Computed values

2H-indium(III) arsenide, Ta dopant on an In site (TaIn), 6.25% Ta doping by HISS (remark: doubtful) → computed largest gap near E$_{F}$ 0.570 eV [expt.: InAs (wurtzite, P63mc): band gap 0.48 eV (nanostructure, 10 K, polarized photocurrent spectroscopy)]
HgTlF6 (space group P-1), sheet, 1 layer by PET-MAD-S 1.6 (machine-learned potential) (remark: doubtful: it includes the strain energy of another functional's geometry) → enthalpy of formation -1.5 eV per atom
rhombohedral CeCsS$_{2}$ (space group R$\bar{3}$m, no. 166), Se dopant on a S site (SeS), substituted fraction x = 1/14 by PBEsol → net spin magnetic moment per cell 7 μ_B, largest on-site spin moment 0.905 μ_B
orthorhombic Mg$_{3}$CaF$_{8}$ (space group Immm, no. 71) by PBEsol → Voigt–Reuss–Hill shear modulus 37.56 GPa, E$_{VRH}$ 98.65 GPa, ΔH$_{mix}$ relative to MgF$_{2}$ (P42/mnm) and CaF$_{2}$ (P42/mnm) 27.73 meV/atom, Voigt-Reuss-Hill Poisson ratio ν$_{VRH}$ 0.313, longitudinal acoustic velocity (polycrystalline average) 6.759 km s⁻¹, polycrystalline transverse sound velocity 3.526 km s⁻¹
Sn4S3Se2Te3 (space group Cm), Fe substituting for Sn (next to 3 S, 2 Se and 1 Te), 1 in 8 by r2SCAN → lattice parameter a 12.94 Å, b-axis length 8.210 Å, c-axis lattice parameter 7.406 Å, mean dopant–neighbour distance over the 6 closest atoms 2.425 Å, ΔV$_{atom}$/V$_{atom}$ -2.629 %
orthorhombic Fr$_{2}$GeAs$_{2}$ (space group Ibam, no. 72) by PBEsol → harmonic mean of the directional hole effective masses 0.821 m0, Voigt–Reuss–Hill shear modulus 6.82 GPa, E$_{VRH}$ 18.04 GPa, Voigt-Reuss-Hill Poisson ratio ν$_{VRH}$ 0.323, longitudinal acoustic velocity (polycrystalline average) 2.092 km s⁻¹
tetragonal Zn$_{2}$CuAg (space group I$\bar{4}$m2, no. 119), neutral Zn-site vacancy (VZn) (site 2 of 2), vs. pure elements, 36 atoms/cell by PET-OMat-S (machine-learned potential) → formation enthalpy 0.6 eV
orthorhombic RuMn$_{5}$Nb$_{6}$ (space group Immm, no. 71), neutral Mn-site vacancy (VMn) (site 1 of 3), calculated in a cell of 24 atoms by r2SCAN → average DOS within approximately ±0.4 eV of the Fermi level 0.454 states/eV per atom
rhombohedral Ir$_{3}$Ta$_{2}$Mg$_{2}$ (space group R$\bar{3}$m, no. 166), neutral Ir-site vacancy (VIr) (14-fold site), vs. pure elements, 28 atoms/cell by r2SCAN → formation enthalpy 1.8 eV
Rb2MgCl2Br2 (space group I4/mmm), (100) surface, 10.0 Å film by HSEsol → computed E$_{gap}$ 4.9 eV
NaLiSeO4 (space group I-4), (100) surface, 7.9 Å film by HSE06 → ⟨d$_{NN}$⟩ 1.764 Å, film thickness measured between the outermost atomic centers 7.321 Å, minimum nearest-neighbour distance 1.621 Å
tetragonal Sn$_{3}$InAg$_{12}$ (space group P4/mmm, no. 123), neutral Ag-site vacancy (VAg) (site 2 of 5), calculated in a cell of 32 atoms by HSE06 → average DOS within approximately ±0.4 eV of the Fermi level 0.297 states/eV per atom
PdAl (space group P213), Au substituting for Pd, 1 in 16 by PBEsol → average DOS within approximately ±0.4 eV of the Fermi level 0.211 states/eV per atom
tetragonal NiCuSrP$_{2}$ (space group I$\bar{4}$m2, no. 119) by HSE06 (remark: doubtful: it includes the strain energy of another functional's geometry) → enthalpy of formation -0.7 eV per atom
triclinic Ta$_{2}$Mg$_{2}$O$_{7}$ (space group P$\bar{1}$, no. 2) by TASK (remark: doubtful) → harmonic mean of the directional hole effective masses 2.673 m0
Zn$_{6}$Ir$_{2}$Mg, (11$\bar{2}$0) surface slab, ~7 Å thick ({10-10} of the parent hexagonal lattice), outermost Zn replaced by Cd by r2SCAN → average DOS within approximately ±0.2 eV of the Fermi level 0.406 states/eV per atom
Ta4B7P (space group Pmm2), middle pair by HSE06 → average DOS within approximately ±0.4 eV of the Fermi level 0.297 states/eV per atom
rhombohedral SiBiSe$_{3}$ (space group R$\bar{3}$, no. 148) by HISS → computed largest gap near E$_{F}$ 1.545 eV, computed energy gap between occupied and unoccupied states 1.545 eV
monoclinic Ga$_{3}$Al$_{3}$Ag$_{8}$ (space group Pm, no. 6) by PET-MAD-S 1.6 (machine-learned potential) → enthalpy of formation 0.0 eV per atom
orthorhombic germanium oxide (space group Pna2$_{1}$, no. 33), neutral interstitial H (H$_{\mathrm{i}}$), supercell size: 24 atoms, chemical potential limit: O-rich by LDA (remark: doubtful: it includes the strain energy of another functional's geometry) → formation enthalpy 1.0 eV
rhombohedral MnLa$_{2}$MgO$_{6}$ (space group R$\bar{3}$, no. 148), (11$\bar{2}$0) face, film thickness 5.5 Å by HSE06 → net magnetization 0.3 Bohr magnetons per atom
monoclinic La$_{6}$SbBi$_{2}$As$_{3}$ (space group C2, no. 5) by r2SCAN → computed E$_{gap}$ 0.0 eV
monoclinic Y$_{4}$CTe$_{2}$ (space group C2/m, no. 12), (001) face, film thickness 7.3 Å by r2SCAN → γ$_{surf}$ 0.5 J/m²
tetragonal potassium manganese trichloride (space group P4/mbm, no. 127), (100) face, film thickness 10.3 Å by HSE06 (remark: not the ground state) → γ$_{surf}$ 0.2 J/m²